Within sX-LDA, La2Zn2PSbO2 [P4mm] (+3% uniaxial strain along [100]) is found to have a theoretical direct gap Eg,dir of 0.391 eV.
Within RS-DDH, rhombohedral Pb2Ge2STe3 [R3m] (+3.6% biaxial strain in the (0001) plane) is found to have a theoretical direct gap Eg,dir of 0.994 eV.
tetragonal SnCdCu2Te4 [I-42m] (+1.6% uniaxial strain along [001]) was studied in HSE06, where its theoretical direct gap Eg,dir equals 0.709 eV, its strain energy per atom equals 0.878 meV atom⁻¹ and its σ (uniaxial, tension positive) equals 0.586 GPa.
tetragonal ordered AlP0.75As0.25 [I-42m] (+2.4% uniaxial strain along [001], other dimensions held) was studied in PBEsol, where its theoretical direct gap Eg,dir equals 1.482 eV.
SiP [P-3m1] was studied in revM06, where its theoretical direct gap Eg,dir equals 4.031 eV. When SiP (Cmc21) is measured, the band gap is 1.71 eV.
Within HSE06, rhombohedral CdSiF6 [R-3] (on the lattice of HgSiF6) is found to have a theoretical direct gap Eg,dir of 7.534 eV.
tetragonal InTlK2Cl8 [I-4] (at 1 GPa) was studied in DD-r2SCANH, where its theoretical direct gap Eg,dir equals 5.779 eV.
Within PBEsol, Rb2ZrCl4Br2 [I4/m] is found to have a theoretical direct gap Eg,dir of 3.207 eV. When Rb2ZrCl4Br2 (alloy, Fm-3m) is measured, the optical gap is 3.78 eV (optical band gap).
Within r2SCANh, rhombohedral Ga3InPAs3 [R3m] (+3% uniaxial strain along [1-100], other dimensions held) is found to have a theoretical direct gap Eg,dir of 0.753 eV, a strain energy per atom of 8.625 meV atom⁻¹ and a σ (uniaxial, tension positive) of 3.847 GPa.
hexagonal RbSe [P-6m2] was studied in WC, where its theoretical direct gap Eg,dir equals 1.165 eV.
cubic GaRbCs2F6 [Fm-3m] was studied in evGW0@r2SCAN, where its theoretical direct gap Eg,dir equals 10.59 eV.
Within LDA (VWN), orthorhombic LuSBr [Pmmn] is found to have a theoretical direct gap Eg,dir of 2.521 eV.
Mg2RuH6 [Fm-3m] was studied in LDA, where its theoretical direct gap Eg,dir equals 2.990 eV.
Within evGW0@r2SCAN, cubic PbZr3O8 [P-43m] is found to have a theoretical direct gap Eg,dir of 3.787 eV.
rhombohedral GaBP2 [R3m] (+1% biaxial strain in the (0001) plane) was studied in r2SCAN50, where its theoretical direct gap Eg,dir equals 4.293 eV.
tetragonal YSi2TaO8 [I-4m2] was studied in HSE06, where its theoretical direct gap Eg,dir equals 5.227 eV.
Within HSE06+D3, PF5 [P63/mmc] is found to have a theoretical direct gap Eg,dir of 10.02 eV.
tetragonal SnZrBa2N4 [I-4] was studied in M06-HF, where its theoretical direct gap Eg,dir equals 8.348 eV.
Within HSE06, hexagonal LaKSe2 [P6_3/mmc] is found to have a theoretical direct gap Eg,dir of 3.402 eV and a harmonic average of the effective mass of holes over crystal directions of 1.055 m0.
LiMgZrAu [F-43m] was studied in AM05+SOC, where its theoretical direct gap Eg,dir equals 0.236 eV.
Within EV93, Al4CO4 [Cmc21] (+2.25% uniaxial strain along [001]) is found to have a theoretical direct gap Eg,dir of 4.537 eV.
Within HSE06, InGa3P4 [P3m1] (-3.6% biaxial strain in the (10-10) plane, other dimensions held) is found to have a theoretical direct gap Eg,dir of 1.501 eV, a strain energy per atom of 38.52 meV atom⁻¹ and a mean in-plane normal stress in the tension-positive convention of -8.523 GPa.
tetragonal BiIn2Pt4Ti4Sb [I-4] (+4.5% uniaxial strain along [110]) was studied in mBEEF, where its theoretical direct gap Eg,dir equals 0.759 eV.
Within GW (G0W0@PBEsol), Cd3Se2Te [Pmm2] is found to have a theoretical direct gap Eg,dir of 0.977 eV.
Within HSE06, monoclinic SnCu2S3 (-1% uniaxial strain along [001]) is found to have a theoretical direct gap Eg,dir of 0.541 eV.
SrNiF6 [R-3m] was studied in vdW-DF2, where its theoretical direct gap Eg,dir equals 1.289 eV.
rhombohedral KFrI2 [R-3m] (+3% biaxial strain in the (0001) plane, other dimensions held) was studied in r2SCAN+rVV10, where its theoretical direct gap Eg,dir equals 3.938 eV.
Within HSE12s, B3 ZnO (+4.5% uniaxial strain along [001]) is found to have a theoretical direct gap Eg,dir of 2.742 eV. Experimentally, unstrained ZnO (zinc blende, F-43m) has a band gap of 3.27 eV.
orthorhombic InCuSSe [I2_12_12_1] (-0.75% uniaxial strain along [001]) was studied in r2SCAN+SOC, where its theoretical direct gap Eg,dir equals 0.186 eV. Experiment gives unstrained InCuSSe (I-42d) a band gap of 1.25 eV (powder, diffuse reflectance).
tetragonal SnHfTe4 [I-4] was studied in MS2, where its theoretical direct gap Eg,dir equals 0.768 eV.
Within ωB97X, monoclinic Sn2O3 [P2_1/c] is found to have a theoretical direct gap Eg,dir of 6.940 eV.
Within HSE06, trigonal Al4In2P5Sb [P3m1] is found to have a theoretical direct gap Eg,dir of 1.357 eV.